Computed values

| Crystal | Symmetry | Case | Theory | Remark | Theoretical minimum direct band gap [eV] | observed |
|---|---|---|---|---|---|---|
| Pb3SSe2 | P2_1/m, monoclinic | (010) facet, film thickness 6.4 Å | HSE | - | 1.494 | - |
| Br3CsZn | C2/m, monoclinic | - | GGA-PBEsol | - | 3.624 | - |
| post-perovskite magnesium metagermanate | - | (110) facet, film thickness 10.8 Å | HSE | - | 3.862 | bulk MgGeO3 (Pbca): optical gap = 5.68 eV (polycrystal, 295 K, diffuse reflectance) |
| scandium sesquitelluride | Fddd, orthorhombic | (100) facet, film thickness 4.1 Å | HSEsol | - | 1.559 | - |
| CoPTe | P2_13, cubic | (001) facet, film thickness 8.6 Å | r²SCAN | - | 0.308 | - |
| H6PtSr2 | Cmce, orthorhombic | - | HSE | - | 2.211 | - |
| dibarium germanate | I4/mmm, tetragonal | - | HSEsol | - | 4.543 | - |
| InS2Te | R-3m, rhombohedral | (11-20) facet, film thickness 3.8 Å | HSEsol | doubtful | 0.639 | - |
| Ga4AlAs5 | Imm2 | (100) surface, 4.0 Å film | GGA-PBEsol | - | 1.624 | Al0.2Ga0.8As (alloy, F-43m): band gap = 1.76 eV (film, low temperature, -400 mV bias, photocurrent onset) |
| hexagonal K3Bi | P63/mmc | (0001) surface, 21.7 Å film | HSE | - | 0.575 | - |
| CaYAgS3 | P21/m | (100) surface, 21.9 Å film | r2SCAN+SOC | - | 1.103 | - |
| As3Ga3InP | P1, triclinic | (010) facet, film thickness 6.0 Å | HSE | - | 1.217 | - |
| indium orthotantalate | C2/m, monoclinic | (001) facet, film thickness 19.9 Å | HSE | - | 4.492 | - |
| BiOsSe | P2_1/c, monoclinic | (010) facet, film thickness 12.8 Å | rev-vdW-DF2 | - | 0.354 | - |
| trihafnium tetranitride | R-3m, rhombohedral | (11-20) facet, film thickness 8.5 Å | HSE03 | - | 1.497 | bulk Hf3N4 (cubic (c-Hf3N4), I-43d): band gap = 1.8 eV |
| BLaS3 | P2_1/m, monoclinic | (100) facet, film thickness 10.0 Å | r²SCAN | - | 1.996 | bulk BLaS3 (Pna21): band gap = 2.9 eV (powder, diffuse reflectance) |